DFT results

PET-OMAD-S+D3(BJ) (machine-learned potential) predicts that carbon dioxide phase III has a V/N of 14.9 Å^3/atom. Experimentally, CO2 (Pa-3) has a volume of 14.82 Å³/atom (150 K, diffraction).

DFT-HSE06 predicts that WRu6Al5 (Cmmm) has a V/N of 13.4 Å^3/atom.

DFT (LDA) gives molybdenum triboride (R-3m) a V/N of 8.8 Å^3/atom.

PET-MAD-S 1.6+D3(BJ) (machine-learned potential) predicts that NOClF4 (I4cm) (2 GPa) has a V/N of 12.8 Å^3/atom.

DFT-PBEsol gives Ba2CN2H2 (P-3m1) a V/N of 20.1 Å^3/atom.

DFT (LDA) predicts that lithium monoboride (P63/mmc) has a V/N of 10.3 Å^3/atom.

SevenNet-l3i5 (machine-learned potential) predicts that EuIr2Sb2 (I4/mmm) has a V/N of 22.9 Å^3/atom.

PET-MAD-S 1.6+D3(BJ) (machine-learned potential) gives Ba4SbTe2F (I4/mmm) a V/N of 40.2 Å^3/atom.